DFT results

With HSE06, we obtain for YSc3(BO3)4 (R32) a calculated electronic band gap of 6.61 eV. With HSE06, we obtain for BeTiO3 (C2/m, No. 12) a calculated electronic band gap of 3.88 eV. Calculations on B11 TiAg with PBEsol yield a calculated electronic band gap of 0.00 eV. With HSE06, we obtain for rhombohedral NdOF (R-3m) (remark: 4f levels left out) a calculated electronic band gap of 6.07 eV. With G0W0 with spin-orbit coupling, we obtain for Ba2PdH6 (C2/m) a calculated electronic band gap of 3.53 eV. With r²SCAN+rVV10, we obtain for BaBi2Sb (P4/mmm) a calculated electronic band gap of 0.00 eV. With r²SCAN+rVV10, we obtain for LiHS (Ama2, No. 40) a calculated electronic band gap of 3.86 eV. With HSE06, we obtain for Ba(N3)F (P6_3/mmc, No. 194) a calculated electronic band gap of 4.99 eV. With HSE06, we obtain for Mo3Se2S4 (Cmcm, No. 63) a calculated electronic band gap of 1.37 eV. With HSE06, we obtain for shandite Ni3Sn2S2 a calculated electronic band gap of 0.00 eV. In experiments on Ni3Sn2S2 (R-3m), the band gap is 0 eV (metallic, no gap). Calculations on NaBe2As2 (P-3m1, No. 164) with r²SCAN+rVV10 yield a calculated electronic band gap of 0.00 eV. With HSE06, we obtain for BaEr2Si3O10 (P2_1/m, No. 11) (remark: 4f levels left out) a calculated electronic band gap of 6.64 eV.